NbVB₂ (Pmc2₁) was studied in r2SCAN+SOC, where its volume equals 10 Å³ per atom.
Within PET-MAD-S 1.6+D3(BJ) (machine-learned potential), CsClF₂ (C2/m) is found to have a bulk modulus of 14 GPa.
Within DFT-r2SCAN, NiIn₂ (P4/mmm) is found to have a volume of 20 Å³ per atom.
GaGeSb (R-3m) was studied in DFT-HSE06, where its computed band gap equals 0.0 eV.
Within DFT-PBEsol, Mg₄SnSSe₄ (R3m) is found to have a hole mass (harmonic mean over directions) of 0.638 m_e.
VRu2Zn (Fm-3m) (at 10 GPa) was studied in DFT-HSE06, where its lowest optical phonon at the zone centre (negative if imaginary) equals 180.6 cm⁻¹.
IrPd (P4/mmm) was studied in N12, where its computed band gap equals 0.0 eV.
Within DFT-HSE06, gamma-copper(I) bromide (at 1 GPa) is found to have a volume of 23 Å³ per atom. Experimentally, CuBr (F-43m) at ambient pressure has a volume of 23.09 Å³/atom (diffraction).
hexagonal gallium(III) sulfide (-2% biaxial strain in the (0001) plane) was studied in evGW@r2SCAN, where its computed smallest direct gap equals 3.748 eV. In the lab, unstrained Ga2S3 (Cc) shows a band gap of 3.2 eV.
Within DFT-PBEsol, PrGaSe₂ (Pm) is found to have a lattice constant a of 4.027 Å, a lattice constant b of 4.178 Å, a lattice constant c of 5.743 Å, a density of 6.751 g/cm³, a mean distance to the nearest neighbour of 2.656 Å and a β of the conventional cell of 110.2 °.
SnPbCd₂SeTe₃ (Pm) was studied in r2SCAN+rVV10, where its volume equals 34 Å³ per atom.
Within r2SCAN+rVV10, TaMoSe2Te2 (P3m1) is found to have a density of states within about 0.2 eV of the Fermi level of 0.469 states/eV per atom.
Sc₃NbN₄ (Cmmm) was studied in SevenNet-0 (machine-learned potential), where its bulk modulus equals 253 GPa.
V₂Mo (P3̄m1) was studied in DFT-PBEsol, where its volume equals 14 Å³ per atom.
RbYSTe (R3m) was studied in HISS, where its electron effective mass equals 0.50 electron masses.
Within PET-OMat-S (machine-learned potential), manganese telluride (Cmc2₁) (remark: doubtful) is found to have a highest zone-centre vibration of the computed cell of 183.1 cm⁻¹.
ZnTl₂SiP₄ (I4̄2m) was studied in B3LYP+SOC, where its volume equals 24 Å³ per atom.
NaCd2ScSe3S (Cm) was studied in MACE-MPA-0+D3(BJ) (machine-learned potential), where its formation energy equals -1.0 eV per atom.
Within SevenNet-l3i5 (machine-learned potential), Al7N2P5 (R3m) is found to have a volume of 18 Å³ per atom.
Ag₂HgZrTe₄ (I4̄2m) was studied in DFT-r2SCAN, where its hole mass (harmonic mean over directions) equals 0.726 m_e.
Within DD-RSH-CAM, Cs₃TaS₄ (I4̄3m) (on the lattice of Tl3TaS4) is found to have a computed band gap of 4.5 eV.
Within DFT-PBEsol, BaRhAs₂ (R3̄m) is found to have a phonon-limited resistivity at 300 K of 31 μΩ cm.
BaScAgTe₂Se (Cmcm) was studied in DFT-HSE06 (remark: doubtful: it includes the strain energy of another functional's geometry), where its energy of mixing from BaScAgSe3 and BaScAgTe3 in the Cmcm structure equals 3.652 meV/atom.
PtCu2 (Fm-3m) was studied in DFT-HSE06, where its computed band gap equals 0.0 eV.
Sn3Ge3Se2Te4 (Cm) (at 4.5 GPa) was studied in r2SCAN+rVV10, where its longest distance from Ge to its first shell of neighbours equals 2.966 Å and its change in volume equals -9.181 %.
WPt (P4/nmm) was studied in MS-PBEl, where its density of states within about 0.2 eV of the Fermi level equals 0.532 states/eV per atom and its mean Fermi velocity equals 5.511 10⁵ m/s.
ordered Ga₀.₆Al₀.₄As (Imm2) was studied in DD-RSH-CAM, where its computed smallest direct gap equals 2.000 eV. Measurements on Ga0.6Al0.4As (alloy, F-43m) find a band gap of 1.92 eV (film, 296 K, band-edge photoluminescence peak energy, composition by AES).
Within DFT-r2SCAN, Hf₂Sn (I4/mmm) is found to have a resistivity times mean free path, ρλ (in the basal plane) of 43.37 10⁻¹⁶ Ω m² and a resistivity times mean free path, ρλ (along c) of 22.86 10⁻¹⁶ Ω m².
WAl3 (P4/mmm) was studied in OFR2, where its volume equals 15 Å³ per atom.
Ag₂CdSiSe₃Te (Cm) (+3% biaxial strain in the (100) plane) was studied in vdW-DF-cx, where its volume equals 27 Å³ per atom.
ordered Cs₀.₅Rb₀.₅VN₂ (F4̄3m) was studied in SevenNet-0 (machine-learned potential) (remark: doubtful), where its energy of mixing from RbVN2 and CsVN2 in the I-42d structure equals 0.189 meV/atom.
Nb₆CN₅ (R32) was studied in PET-OMat-S (machine-learned potential), where its lowest optical phonon at the zone centre (negative if imaginary) equals 196.5 cm⁻¹.